When antifluorite Na$_2$S [No. 225] is calculated with GW (G0W0 from PBE), the calculated band gap is 4.2 eV.
When ScInGa$_2$O$_6$ [No. 146] (under biaxial strain of -0.75% in the (0001) plane) is calculated with PET-MAD-S 1.6 (machine-learned potential), the energy relative to the unstrained structure is 1.657 meV/atom and the mean in-plane stress σ$_∥$ (positive = tensile) is -3.226 GPa.
In the lab, unstrained GaPO4 (P3121) shows a band gap of 7.1 eV. When GaPO$_4$ [No. 20] (ε = +1.6% along [010], all other strain components zero) is calculated with PBEsol, the calculated band gap is 4.5 eV.
When LiLa4AgO8 [Cmmm] is calculated with LDA, the enthalpy of formation is -3.0 eV/atom.
When GaP [No. 166] (+3.6% equibiaxial strain in (0001), other strain components zero) is calculated with PBEsol, the energy relative to the unstrained structure is 28.46 meV/atom and the mean in-plane stress σ$_∥$ (positive = tensile) is 5.904 GPa.
We ran PBE on Hf2V3In4 [P63/mcm] and found that its lattice parameter a is 8.389 Å and its lattice parameter c is 5.857 Å.
We ran PBE+D3(BJ) on WMoS4 [P-6m2] (+2% uniaxial strain along [11-20]) and found that its harmonic mean of the directional hole effective masses is 0.640 m0, its energy relative to the unstrained structure is 4.537 meV/atom and its σ (uniaxial, tension positive) is 4.230 GPa.
Measurements on Cs2SnCl6 (Fm-3m) find an optical gap of 4.89 eV (powder, diffuse reflectance). When vacancy-ordered double perovskite Cs2SnCl6 [Fm-3m] is calculated with r2SCAN0, the calculated minimum vertical band gap is 4.972 eV.
We ran PET-MAD-S 1.6 (machine-learned potential) on chalcopyrite ZnSnSb$_2$ (+1.6% uniaxial strain parallel to [001]) and found that its frequency of the lowest Γ-point optical mode (negative values denote imaginary frequencies) is 58.28 cm-1.
When Ba$_2$Zr$_2$Ti$_3$O$_{12}$ [No. 148] is calculated with rigid-ion Morse (force field), the elastic stiffness coefficient c$_{44}$ is 61.52 GPa, the Poisson's ratio ν$_H$ in the Hill approximation is 0.322, the longitudinal wave velocity of the polycrystalline aggregate is 6.374 km/s, the isotropic aggregate V$_S$ is 3.264 km/s and the Debye temperature Θ$_D$ from the average sound velocity is 460.0 K.
Measurements on Pd (Fm-3m) find a volume of 14.71 Å³/atom (diffraction). When Pd [No. 139] is calculated with SevenNet-l3i5 (machine-learned potential), the cell volume per atom is 16 A^3/atom.
Experimentally, GaAs (F-43m) has a shear modulus of 46.6 GPa, a Young's modulus of 120.4 GPa (zincblende, isotropic polycrystal average), a C11 of 118.1 GPa, a C12 of 53.8 GPa (zinc blende, 300 K) and a C44 of 60 GPa (cubic). We ran r2SCAN on GaAs and found that its shear modulus (VRH average) is 47.04 GPa, its Hill-averaged Young's modulus is 116.5 GPa, its elastic stiffness coefficient c$_{11}$ is 118.3 GPa, its elastic stiffness coefficient c$_{12}$ is 52.01 GPa and its elastic stiffness coefficient c$_{44}$ is 59.45 GPa.
When PbCdSn2S4 [C2/m] is calculated with GLLB-SC, the harmonic mean of the directional hole effective masses is 0.258 m0.
When LaZnSn [Ima2] (-1.6% uniaxial strain along [010]) is calculated with PET-MAD-S 1.6 (machine-learned potential), the energy relative to the unstrained structure is 1.718 meV/atom and the σ (uniaxial, tension positive) is -1.310 GPa.
As measured, CdTe (F-43m) has a volume of 34.01 Å³/atom (diffraction). When CdTe is calculated with PET-MAD-S 1.6+D3(BJ) (machine-learned potential), the cell volume per atom is 35 A^3/atom.
We ran rigid-ion Morse (force field) on SnGeSi$_2$O$_8$ [No. 47] (+2.25% shear, axes [100] and [001]) and found that its energy relative to the unstrained structure is 1.455 meV/atom and its τ is 2.185 GPa.
When SnSi3 [R3m] (+1.5% biaxial strain in the (0001) plane, other dimensions held) is calculated with HSE06, the calculated band gap is 0.5 eV.
We ran PBE0@PBE on GaAl$_4$As$_5$ [No. 44] and found that its calculated band gap is 2.6 eV.
We ran GFN1-xTB (tight binding) on B$_3$N$_2$P [No. 44] and found that its shear modulus (VRH average) is 230.3 GPa and its Hill-averaged Young's modulus is 538.7 GPa.
When a sheet of CdZnCl4 (+3.6% biaxial strain in its plane) is calculated with PBEsol (remark: doubtful), the harmonic mean of the directional hole effective masses is 1.970 m0.
We ran PBEsol on W2PtNi [Pmmm] and found that its enthalpy of formation is -0.1 eV/atom.
When Ga$_2$NAs [No. 156] (+1% equibiaxial strain in (10$\bar{1}$0), other strain components zero) is calculated with SCAN, the DOS near E$_F$ (about ±0.2 eV) is 0.139 states/eV per atom.
We ran PBE on YLaAl$_2$Si$_2$ [No. 44] and found that its D$_{calc}$ is 4.326 g/cm3, its nearest-neighbor distance averaged over all atoms is 2.676 Å, its lattice parameter a is 4.215 Å, its b-axis length is 4.226 Å, its lattice parameter c is 14.57 Å and its average distance from the Y site to its 12 nearest neighbors is 3.210 Å.
We ran rev-vdW-DF2 on ZrWO$_5$ [No. 6] (+2% equibiaxial strain in (001), other strain components zero) and found that its harmonic mean of the directional hole effective masses is 1.950 m0, its energy relative to the unstrained structure is 11.87 meV/atom and its mean in-plane stress σ$_∥$ (positive = tensile) is 6.716 GPa.